Computed values

DFT-PBEsol gives a sheet of GeO a ⟨dNN⟩ of 2.071 Å, a thickness d from the bottommost to the topmost atom of 2.113 Å, a lattice constant a of 3.563 Å and a mean distance d_avg of the 4 nearest atoms from the Ge site of 2.071 Å.
optB86b-vdW predicts that a sheet of MoWVS6 (in the NbWMoS6 lattice) has a work function of 5.97 eV.
vdW-DF-C09 gives ZrNb2HfSi4 [Pmmm] (under 10 GPa) a DOS within ~0.2 eV of EF of 0.500 states/eV per atom.
PW91 gives ZnCuF3 [Cmcm] (under 16 GPa) a volume per atom of 10.1 Å³ per atom.
DFT-PBEsol gives ordered ReSe0.5Te1.5 [P3m1] (remark: doubtful: it includes the strain energy of another functional's geometry) an E_form of 0.13 eV per atom.
DFT (r2SCAN) gives TaNbAsP [Pmm2] (-1.6% uniaxial strain along [010]) (remark: doubtful) a DOS within ~0.2 eV of EF of 0.128 states/eV per atom.
PET-OMAD-S (machine-learned potential) predicts that W5Ti2 [Fmmm] (+2% [100] uniaxial strain) has an energy relative to the unstrained structure of 3.998 meV atom⁻¹ and a σ (uniaxial, tension positive) of 4.124 GPa.
DFT (r2SCAN) gives AlHf4N3 [P6_3/mmc] a DOS within ~0.4 eV of EF of 0.229 states/eV per atom.
PET-OMat-S (machine-learned potential) predicts that PbSO3 [P2_1/m] (+2% strain along [001], no Poisson relaxation) has an energy relative to the unstrained structure of 1.197 meV atom⁻¹ and a σ (uniaxial, tension positive) of 1.229 GPa.
PBE+D3(BJ) gives SbVS4 [P6_3/mmc] a net magnetization of 0.15 μB/atom.
DFT-PBEsol predicts that CoPd [Pmmn] (+1.5% biaxial strain in the (010) plane, other dimensions held) has a ⟨dNN⟩ of 2.513 Å, a shortest Co–neighbor distance in the first coordination shell of 2.496 Å and a largest Co–ligand distance in the first coordination shell of 2.977 Å.
PET-OMat-S (machine-learned potential) predicts that MnLiC2O6 [R32] has a lowest zone-center optical phonon frequency (negative if imaginary) of -224.1 cm^-1.
DFT-PBE predicts that wurtzite AlAs (biaxial ε∥ = +1%, (0001) plane) has a calculated direct gap Eg,dir of 1.527 eV. Measurements on unstrained AlAs (F-43m) find a smallest direct gap of 3.02 eV (300 K).
DFT-PBEsol predicts that NbTaLi2O6 [R-3] (biaxial ε∥ = +0.8%, (0001) plane) has a lattice constant a of 5.203 Å, a lattice parameter c of 13.64 Å, a density of 5.976 g/cc, a ⟨dNN⟩ of 1.988 Å, a shortest Li–neighbor distance in the first coordination shell of 2.008 Å and a largest Li–ligand distance in the first coordination shell of 2.008 Å.
DFT (r2SCAN) gives PbFCl-type ZrOS (biaxial ε∥ = -1.5%, (001) plane) an electron band mass of 0.42 m_0.
DFT-PBE gives MoNbO5 [Amm2] (under 4 GPa) a DOS within ~0.2 eV of EF of 0.258 states/eV per atom, a spin polarization near EF of 11.37 % and a largest on-site spin moment of 0.304 Bohr magnetons.
DFT-PBE predicts that FeMnAs [P-62m] (biaxial ε∥ = +1.5%, (10-10) plane) has a lattice parameter c of 3.388 Å, a density of 7.759 g/cc, a shortest Fe–neighbor distance in the first coordination shell of 2.361 Å, a largest Fe–ligand distance in the first coordination shell of 2.413 Å and a lattice strain Δd/d0 of the (10-10) planes of -1.368 %. Measurements on unstrained FeMnAs (P-62m) find a = 6.263, c = 3.544 Å (diffraction).
DFT-PBEsol gives ferberite (WFeO4) [P2/c] (+2% [001] uniaxial strain) a lattice constant a of 4.614 Å, a b of 5.625 Å, a lattice parameter c of 5.028 Å, a density of 7.728 g/cc, a ⟨dNN⟩ of 1.900 Å and a shortest W–neighbor distance in the first coordination shell of 1.825 Å. In experiments on WFeO4 (P2/c), a = 4.742, b = 5.716, c = 4.971 Å (single crystal, 300 K, single-crystal XRD, on the paper's own axes). In experiments on unstrained WFeO4 (wolframite, P2/c), the density is 7.52 g/cm³ (298 K, X-ray diffraction).
DFT-PBE gives SnTa [P-3m1] a ⟨vF⟩ of 3.776 10⁵ m/s.
AM05 gives Cd2MgSe3 [P6_3mc] a volume per atom of 28.4 Å³ per atom.
DFT (LDA) gives VTa2NbO8 [Cmm2] (+2% biaxial strain in the (001) plane) a DOS within ~0.4 eV of EF of 0.432 states/eV per atom, a spin polarization near EF of 23.41 % and a largest on-site spin moment of 1.891 Bohr magnetons.
DFT-PBE gives V2NbTaN4 [Pm] (+1.5% [100] uniaxial strain) a volume per atom of 10.0 Å³ per atom.
DFT-PBEsol predicts that ordered Ge2.5Si0.5C [R3m] (biaxial ε∥ = +1%, (0001) plane) has a volume per atom of 16.9 Å³ per atom.
HSE06@PBE gives Sn2PbCaO6 [P4/mmm] (under 20 GPa) a calculated band gap of 4.82 eV.